DFT results

formula & symmetry & system & method & theoretical largest energy gap near the Fermi level [eV] & theoretical energy gap between occupied and unoccupied states [eV] & lab value \\
\hline
AlN & F-43m, No. 216 & - & LDA+U & 3.225 & 3.225 & band gap = 5.4 eV (zincblende, indirect) \\
BaPbZr2O6 & Cm & neutral O vacancy (site 3 of 4), 30-atom cell & PBEsol & 1.709 & 1.391 & - \\
orthorhombic LaTaO4 & - & - & evGW0@r2SCAN & 5.592 & 5.592 & - \\
SnAl4O7 & Pmn21, No. 31 & substitutional selenium impurity at the oxygen site (site 4 of 4), site fraction 1/28 & ωB97X & 9.180 & 9.180 & - \\
Al2Te3 & I41md, No. 109 & neutral tellurium monovacancy (2-fold site), supercell of 40 atoms & HSE06 & 1.906 & 1.906 & undoped Al2Te3 (phase not stated): band gap = 2.4 eV \\
β-MgMoO4 & C2/m, No. 12 & substitutional manganese impurity at the molybdenum site (site 2 of 2), site fraction 1/4 & LAK & 1.170 & 0.482 & MgMoO4 (C2/m): optical gap = 4.97 eV (the energy at which the edge's Urbach tails converge, from 100 to 500 K, by optical absorption, on a single crystal) \\
Sr3Mg2Cu2As4 & P-3m1, No. 164 & - & r2SCAN+SOC & 0.554 & 0.554 & - \\
CdZn7SeTe7 & Pm, No. 6 & neutral hydrogen interstitial, supercell of 32 atoms & HSE06 & 1.463 & 0.000 & - \\